We ran r2SCAN on hexagonal CuLaSn (P63/mmc, no. 194) and found that its lowest principal resistivity ρ_min at 300 K (phonon scattering only) is 25.18 micro-ohm cm, its ratio of the largest to the smallest principal resistivity is 3.88, its phonon-limited resistivity at 77 K from the Ziman formula (r2SCAN) is 6.52 micro-ohm cm, its phonon-limited (1/ρ)(dρ/dT) at T = 300 K from r2SCAN is 0.348 % per K, its Drude momentum relaxation time at T = 300 K calculated with r²SCAN is 36.2 fs and its unscreened plasma frequency ωp from the r²SCAN functional is 2.01 eV.
We ran PBEsol, for the best-conducting or the mean polarisation on cubic AuPtY2 (Fm-3m, no. 225) (wavelength: 633, thickness: 10) and found that its lowest plasmon energy (best-conducting or mean polarization) is 10.72 eV.
We ran r2SCAN on cubic Cs3F6Tl (Fm-3m, no. 225) and found that its ion-clamped dielectric constant is 2.27, its lowest optical phonon frequency at Γ is -81 cm-1 and its ω_max(Γ) with LO–TO splitting is 478 cm-1.
When cubic Br3Li6N (Fm-3m, no. 225) is calculated with r2SCAN+D4, the cell volume per atom is 17.8 Å³ per atom. Experimentally, it has a volume of 17.59 Å³/atom (diffraction).
When tetragonal B2Be2CMg (I4/mmm, no. 139) is calculated with r2SCAN, the cell volume per atom is 9.3 Å³ per atom.
When monoclinic As2S3 (arsenic trisulfide) (P21, no. 4) is calculated with r2SCAN+rVV10, the enthalpy of formation is -0.16 eV atom⁻¹. When As2S3 (phase not stated) is measured, the formation enthalpy is -20 kcal/mol (298 K).
We ran r2SCAN on cubic BaO3Ta (Pm-3m, no. 221) and found that its plasma energy (minimum over polarisation directions) is 4.84 eV, its solar-weighted absorptance of a planar surface is 39 % and its visible light transmission (VLT) at 200 nm film thickness is 4 %.
When cubic MgNaSb (F-43m, no. 216) is calculated with r2SCAN, the magnetization M is 0.00 μ_B/atom.
When orthorhombic DyNaO6Ti2 (Pmc21, no. 26) is calculated with a fit to the RPA's screening (on r2SCAN's bands), the inverse screening length is 1.41 Å⁻¹.
When monoclinic KGeH3 (potassium germyl) (Cm, no. 8) is calculated with G0W0 with spin-orbit coupling, the calculated bandgap is 4.79 eV.
When tetragonal CuH3Na (I4/mcm, no. 140) is calculated with r2SCAN, the calculated bandgap is 0.00 eV.
We ran r2SCAN on orthorhombic C4CuSc3 (Immm, no. 71) and found that its bandwidth of hyperbolic dispersion is 0.00 eV, its C* is 10, its L* colour parameter is 69, its redness (a*) is 6, its color coordinate b* is 8 and its plasma energy (minimum over polarisation directions) is 2.33 eV.
We ran r2SCAN+U on rhombohedral CeCrF6 (R-3, no. 148) and found that its enthalpy of formation is -3.68 eV atom⁻¹.
We ran the Bethe-Salpeter equation (on r2SCAN's bands) on orthorhombic Zn(CN)(NH2) (Pmc21, no. 26) and found that its S1 exciton binding energy (BSE) is 0.905 eV, its splitting between the lowest singlet and the lowest bright exciton is 0.000 meV, its energy difference ΔE between the first non-dark singlet state and the lowest singlet state is 0.000 meV, its total oscillator strength f_tot of the first bright exciton is 0.57 per nm³, its lowest bright exciton oscillator strength for optimally polarised light is 1.7 per nm³ and its exciton singlet–triplet splitting is 76.6 meV.
We ran r2SCAN on rhombohedral C2MoTi (R-3m, no. 166) and found that its theoretical density is 6.85 g/cm3, its signed distance to the hull of all other phases (positive above) is 109 meV per atom, its cohesive energy Ec is 6.91 eV atom⁻¹ and its DOS at EF is 0.31 per eV per atom.
We ran r2SCAN+rVV10 on BaMgZnSn2 (P4/nmm) and found that its cell volume per atom is 26.9 Å³ per atom.
We ran r2SCAN on orthorhombic K2SnO3 (potassium stannate) (Pnma, no. 62) and found that its theoretical density is 3.88 g/cm3, its signed distance to the hull of all other phases (positive above) is -22 meV per atom and its cohesive energy Ec is 4.03 eV atom⁻¹. As measured, it has a density of 3.83 g/cm³ (X-ray density, X-ray diffraction).
When layered perovskite lanthanum dititanate (P21, no. 4) is calculated with r2SCAN, of the electrons alone, at long wavelengths, the n is 2.274 and the linear birefringence is 0.111.
We ran r2SCAN+rVV10 on BaLuTe2 (R-3m) and found that its solar-weighted absorptance of a planar surface is 62 % and its LSPR quality factor −ε′/ε″ (λ = 800 nm) is 0.20.
We ran r2SCAN on BaCeAg2O4 (C2/m) and found that its theoretical density is 5.81 g/cm3, its signed distance to the hull of all other phases (positive above) is 49 meV per atom and its cohesive energy Ec is 5.05 eV atom⁻¹.
We ran r2SCAN on tetragonal F8LaTa (P-42m, no. 111) and found that its cell volume per atom is 12.5 Å³ per atom.
When rhombohedral BiCdTe (R-3m, no. 166) is calculated with r2SCAN+D4, the theoretical density is 7.25 g/cm3, the signed distance to the hull of all other phases (positive above) is 92 meV per atom and the DOS at EF is 0.04 per eV per atom.
We ran r2SCAN on orthorhombic Al3B6Cr8 (Cmmm, no. 65) and found that its calculated bandgap is 0.00 eV.
We ran r2SCAN on LiTl2Bi (Fm-3m) and found that its magnetization M is 0.00 μ_B/atom.